Computed values

As2MoSc6 (space group P-62m) by OFR2 → calculated E_g 0.00 eV
Al8Si (space group I4/mmm) by HSE12 → calculated E_g 0.00 eV
BaS3Si (space group C2/m) by DFT-r2SCAN → calculated E_g 3.27 eV
OSiSr3 (space group Pnma), (001)-oriented surface, 7.0 Å film by DFT-HSE06 → calculated E_g 0.50 eV [measured: OSiSr3 (Pnma): optical gap 0.84 eV (from a Tauc plot for a direct gap, at room temperature, by diffuse reflectance, on a pressed powder)]
cubic boron monoarsenide by DFT-PBEsol → calculated E_g 1.08 eV [measured: band gap 1.82 eV (cubic (zinc blende), single crystal, 300 K, UV-visible absorption)]
BaPdZn2 (space group Cmcm) by DFT-PBEsol → calculated E_g 0.00 eV
Mg2Y3Ag (space group P4/mmm), (110) surface, 10.4 Å film by DFT-HSE06 → calculated E_g 0.00 eV
Cs4BiSbO5 (space group Cm) by DSH → calculated E_g 5.15 eV
Ga2SeS (space group Pmn21), sheet, 2 layers by HSE06+D3 → calculated E_g 2.69 eV
BaSiTe3 (space group P-1), (010) surface, 7.7 Å film by vdW-DF2 → calculated E_g 1.24 eV
I5Na4Tl (space group Immm), (010)-oriented surface, 13.2 Å film by DFT-HSE06 → calculated E_g 4.21 eV
AlBaBiO6Pb (space group F-43m) by DFT-HSE06 → calculated E_g 1.59 eV